Simulation summary

According to DFT-PBE, B substituting for C (site 1 of 6) in GeSi3C3Sn in Pm (8.33% B) has an electronic density of states near the Fermi level (within about 0.4 eV) of 0.080 states/eV per atom.
At the DFT-r2SCAN level, Cs$_{3}$KF$_{4}$ in Pm$\bar{3}$m, No. 221 (remark: doubtful: the cell and its end members may not have kept one structure) shows an alloy formation enthalpy from the Fm$\bar{3}$m parent compounds CsF and KF of 41.09 meV per atom.
According to DFT-r2SCAN, In$_\text{Cd}$ in Mg$_{3}$CdS$_{4}$ in R3m, No. 160 (-1.5% biaxial strain in the (111) plane, 1/4 doping) has a largest local magnetic moment (spin contribution) of 0.254 Bohr magnetons.
At the PBE+D3(BJ) level, a two-dimensional crystal of W$_{2}$MoS$_{6}$ in Cm, No. 8 (2L) shows a calculated bandgap energy of 1.31 eV.
According to HSE06@PBE, the (100) RbKS$_{3}$ surface in Cmc2$_{1}$, No. 36 (d$_{slab}$ = 11.0 Å) has a calculated minimum direct energy gap of 2.474 eV.
According to DFT-r2SCAN, Sn3Ge5 in Pmc21 has an electronic density of states near the Fermi level (within about 0.4 eV) of 0.052 states/eV per atom.
According to r²SCAN+D4, the (0001) surface of EuMg2Bi2 in P-3m1 (7.6 Å film) has a valence band maximum below the vacuum level of 3.01 eV.
At the DFT-PBE level, Al$_\text{Si}$ in GeSiO$_{4}$ in I$\bar{4}$, No. 82 (1 out of 5) shows a calculated largest spacing between adjacent energy levels near the Fermi level of 4.239 eV and a calculated occupied-unoccupied gap of 0.000 eV.
According to DFT-PBEsol, Cu$_{2}$O in Pn$\bar{3}$m, No. 224 has a calculated bandgap energy of 0.31 eV. In the lab, Cu2O (Pn-3m) shows a band gap of 2.17 eV (cuprite, single crystal, 1.2 K, optical absorption).
At the DFT-PBEsol level, the (100) IrPtSi$_{2}$ surface in Pmn2$_{1}$, No. 31 (d$_{slab}$ = 7.1 Å) shows an E$_{vac}$ − E$_{F}$ of 4.95 eV.
At the DFT-PBEsol level, MgZnGe$_{2}$O$_{4}$ in Pm, No. 6 shows a static ε$_{r}$ of 17.1.
According to DFT-PBEsol, vanadium substituting for Sn in normal spinel Mg$_{2}$SnO$_{4}$ (1 out of 4) has an a of 8.531 Å, an average distance from the dopant site to its 4 nearest neighbors of 1.795 Å and a lattice volume change on a per-atom basis of -1.712 %.
At the DFT-r2SCAN level, the (11-20) surface of MgCdSe2 in R3m (8.5 Å film) shows a valence band maximum below the vacuum level of 6.32 eV.
According to DFT-PBEsol, In$_{2}$Ga$_{2}$Al$_{2}$Sb$_{5}$As in Pm, No. 6 has an alloy formation enthalpy from the Pm parent compounds InGaAlAs$_{3}$ and InGaAlSb$_{3}$ of 18.80 meV per atom.
According to rVV10, P$_\text{S}$ (site 3 of 4) in NbMoS$_{4}$ in Cm, No. 8 (1 out of 24) has a substitution energy of 1.85 eV.
According to MACE-MPA-0 (machine-learned potential), InGaAl2O6 in Cm (remark: doubtful: the cell and its end members may not have kept one structure) has an alloy formation enthalpy from the Cm parent compounds GaAlO$_{3}$ and InAlO$_{3}$ of -30.83 meV per atom.
At the DFT-PBEsol level, YSc$_{2}$InN$_{4}$ in I$\bar{4}$m2, No. 119 shows a calculated largest spacing between adjacent energy levels near the Fermi level of 0.699 eV and a calculated occupied-unoccupied gap of 0.699 eV.
At the DFT-r2SCAN level, the (010) monoclinic Cu$_{2}$GeS$_{3}$ surface in Cc, No. 9 (d$_{slab}$ = 16.7 Å) shows an E$_{surf}$ of 0.48 J m-2.
At the DFT-PBEsol level, neutral V$_\text{C}$ in Hf$_{2}$ZrCN$_{2}$ in Imm2, No. 44 (30-atom cell, chemical potentials of the pure elements) shows a ΔE$_{f}$ of 1.83 eV.
At the DFT-PBE level, the (100) Ge$_{5}$Si surface in Imm2, No. 44 (4.0-Å-thick slab passivated with hydrogen) (remark: doubtful: it includes the strain energy of another functional's geometry) shows a surface formation energy with respect to the bulk and H$_{2}$ molecules of 0.303 J m-2.
At the WC level, NiAs-type VP in P63/mmc shows an electronic density of states near the Fermi level (within about 0.2 eV) of 0.649 states/eV per atom and an average band velocity magnitude at E$_{F}$ of 2.346 10⁵ m/s.
At the DFT-PBEsol level, the (110) zinc blende InBi surface (d$_{slab}$ = 7.1 Å) (remark: doubtful) shows an electronic density of states near the Fermi level (within about 0.2 eV) of 0.127 states/eV per atom.
According to HSE06@PBE, the (11$\bar{2}$0) Mg$_{2}$SSe surface in R3m, No. 160 (d$_{slab}$ = 6.2 Å) has a calculated bandgap energy of 3.65 eV.
At the DFT-PBEsol level, the (010) surface of Hf3ZrCN in Amm2 (7.5 Å film) shows a nearest-neighbor distance averaged over all atoms of 2.209 Å, a film thickness measured between the outermost atomic centers of 6.596 Å and a minimum distance between any two atoms of 2.172 Å.
According to LAK, neutral Ge$_\text{i}$ in Ge$_{3}$N$_{4}$ in I$\bar{4}$3d, No. 220 (28-atom host supercell, N-rich regime) (remark: doubtful: it includes the strain energy of another functional's geometry) has a ΔE$_{f}$ of 9.54 eV.
According to DFT-PBE, N$_\text{O}$ (site 2 of 4) in GeSi$_{3}$O$_{8}$ in C2, No. 5 (N doping level: 12.5%) has an a of 7.323 Å, a lattice constant b of 7.331 Å, a c-axis lattice parameter of 7.037 Å, an average distance from the dopant site to its 2 nearest neighbors of 1.781 Å and a lattice volume change on a per-atom basis of 2.408 %.
At the DFT-PBE level, the (100) rutile VO$_{2}$ surface (d$_{slab}$ = 9.2 Å) shows an E$_{vac}$ − E$_{F}$ of 5.76 eV. Measurements on VO2 (P21/c) find a work function of 4.81 eV.
At the DFT-PBE level, PdCuSi$_{2}$Ge$_{2}$ in R3m, No. 160 shows a density ρ of 6.068 g/cm3, a nearest-neighbor distance averaged over all atoms of 2.506 Å, an a of 4.223 Å, a c-axis lattice parameter of 19.74 Å, an average distance from Si to its 4 nearest neighbors of 2.547 Å and an average distance from Ge to its 4 nearest neighbors of 2.549 Å.
At the DFT-PBE level, the (100) surface of HfZrSe4 in I-4m2 (10.5 Å film) (remark: doubtful: it includes the strain energy of another functional's geometry) shows an E$_{surf}$ of 0.16 J m-2.
According to DFT-PBEsol, InGaBAl$_{3}$P$_{6}$ in Cm, No. 8 has a formation energy per atom of -0.33 eV/atom.
According to vdW-DF-cx, the (11$\bar{2}$0) Al$_{2}$PAs surface in R3m, No. 160 (d$_{slab}$ = 11.8 Å) has a calculated minimum direct energy gap of 1.468 eV.
At the HSE06@PBE level, the (001) baddeleyite-type TaNO surface (d$_{slab}$ = 10.3 Å) shows a valence band maximum below the vacuum level of 7.66 eV.